According to hybrid DFT (HSE06), ordered PbS0.5Se0.5 [R-3m] (+2% isotropic strain within the (11-20) plane) has a calculated smallest direct gap of 0.989 eV. In experiments on unstrained PbS0.5Se0.5 (alloy, Fm-3m), the band gap is 0.33 eV (300 K).
According to DFT (r2SCAN), half-Heusler LiAuSb has a density of states at the Fermi level of 0.407 states/eV per atom and a mean Fermi velocity of 8.391 10⁵ m/s.
At the DFT (PBE) level, CsAuBr2Cl [Cm] (at p = 1.5 GPa) shows a volume of 32.5 Å³/atom.
At the DFT (PBEsol) level, Ta3Mo5 [Pmmm] (+3% isotropic strain within the (010) plane) shows a volume of 16.6 Å³/atom.
At the LAK level, SbBiNAs [R3m] (remark: doubtful: it includes the strain energy of another functional's geometry) shows a formation energy of 0.58 eV/atom.
According to PET-OMat-S (machine-learned potential), ordered Sc0.2In0.4Al0.4N [C2/m] has a volume of 11.0 Å³/atom.
At the rev-vdW-DF2 level, GePbC2 [R3m] shows a volume of 15.6 Å³/atom.
At the HSE06@PBE level, NaYC2O6 [C2] (ε_[100] = -1.6%, uniaxial) shows a calculated smallest direct gap of 6.856 eV.
According to DFT (r2SCAN), lead metasilicate [Pm-3m] has a formation energy of -2.00 eV/atom. In the lab, PbSiO3 (alamosite, P2/c) shows a formation enthalpy of -273.83 kcal/mol.
According to PET-OMAD-S (machine-learned potential), GaAl2 [C2/c] (at p = 16 GPa) has a volume of 14.2 Å³/atom.
At the PET-OMat-S (machine-learned potential) level, ordered YSc0.5Ga0.5N2 [R-3m] shows a volume of 12.7 Å³/atom.
According to MEAM (force field), wurtzite AlN [P63mc] (-1.5% biaxial strain in the (11-20) plane) has a volume of 10.4 Å³/atom. As measured, unstrained AlN (P63mc) has a volume of 10.43 Å³/atom (diffraction).